First-principles data

tetragonal AuGaSe2 in P42/m, No. 84 by LDA -> θD from elastic constants 112.4 K
TiPt5P in P4/mmm by HISS -> lowest optical phonon frequency at Γ (imaginary shown as negative) 72.68 cm-1
tetragonal Tl4SbAsBi2 in I-4, No. 82 by WC -> atomic volume 37 Å^3/atom
rhombohedral V3C2 in R-3c, No. 167 by r²SCAN -> atomic volume 10 Å^3/atom
rhombohedral ZnSe in R3m, No. 160 by r²SCAN0 -> theoretical direct band gap 3.460 eV; vs experimental value: ZnSe (F-43m): band gap = 2.8 eV (bulk)
hexagonal HgScAu2Si2 in P-6m2, No. 187, +4.5% (0001) biaxial strain, out-of-plane dimension fixed by HSE -> lowest optical phonon frequency at Γ (imaginary shown as negative) 31.17 cm-1
Ni4AgIn in Cmmm by GGA-PBEsol -> theoretical bandgap 0.0 eV
Cd3Hg3S4Se2 in P3m1 by LDA -> formation enthalpy -0.4 eV per atom
monoclinic Ag2Cu3Al2 in C2/m, No. 12, uniaxial [001] strain of -1% by PET-MAD-S 1.6 (machine-learned potential) -> strain-induced change in total energy 0.246 meV/atom, uniaxial tensile stress (negative in compression) -0.547 GPa
monoclinic Au3CuAg2 in C2/m, No. 12, uniaxial [010] strain of +3% by HSE -> atomic volume 17 Å^3/atom
tetragonal Sc2CoIn in P4/mmm, No. 123, -1.5% (100) biaxial strain by GGA-PBEsol -> lowest optical phonon frequency at Γ (imaginary shown as negative) 107.2 cm-1
Ti3TeSe5 in P31m by rVV10 (remark: without LO-TO splitting) -> ω_max(Γ) 276 cm-1
tetragonal ZnCl2 in I-42d, No. 122 by r²SCAN -> crystallographic density Dx 2.986 g/cm3, average distance from each atom to its closest neighbor 2.275 Å, a-axis length 5.445 Å, c lattice constant 10.23 Å, mean bond length between the Zn site and its 4 nearest neighbours 2.275 Å; vs experimental value: density = 2.93 g/cm³ (α), a = 5.398, c = 10.33 Å (α)
In3GaSb4 in I-42m by GGA-PBEsol -> Voigt–Reuss–Hill shear modulus 22.69 GPa, VRH Young's modulus 58.21 GPa, elastic constant C11 65.21 GPa, elastic constant C12 34.34 GPa, elastic constant C13 34.45 GPa, elastic constant C33 65.27 GPa
monoclinic Ba2TcH7 in Cm, No. 8 by HISS+SOC -> theoretical bandgap 3.2 eV
Si in Ia-3, -0.8% biaxial strain in the (001) plane by HSE -> theoretical bandgap 0.0 eV; vs experimental value: unstrained Si (BC8, Ia-3): band gap = 0.03 eV (direct)
anatase HfO2 in I41/amd, No. 141 by r²SCAN0 -> atomic volume 14 Å^3/atom; vs experimental value: HfO2 (P21/c): volume = 11.53 Å³/atom (diffraction)
tetragonal Sr2SeF2 in I4/mmm, No. 139 by GLLB-SC -> electron band mass 0.35 m₀
Ti3MoSi2 in P-3m1 by HSE -> DOS within ~0.2 eV of EF 0.497 states/eV per atom
GaAl3P3As in Pm by HSE -> lowest optical phonon frequency at Γ (imaginary shown as negative) 84.22 cm-1
hexagonal Zr3PdCu2Al3 in P-62m, No. 189 by GGA-PBEsol (remark: without LO-TO splitting) -> ω_max(Γ) 348 cm-1
KCdP in P4/nmm by GGA-PBEsol (remark: doubtful) -> mh* (harmonic average over directions) 0.510 m₀
trigonal SnGe8Si3 in P3m1, No. 156 by GFN1-xTB (tight binding) -> elastic constant C44 23.89 GPa, Poisson's ratio νH in the Hill approximation 0.323, estimated Vickers hardness (empirical correlation) 4.196 GPa, polycrystalline longitudinal elastic wave velocity vl 4.882 km s⁻¹, polycrystalline shear wave velocity 2.498 km s⁻¹, θD from elastic constants 287.4 K
RbTaN2 in R-3m by SevenNet-0 (machine-learned potential) -> atomic volume 15 Å^3/atom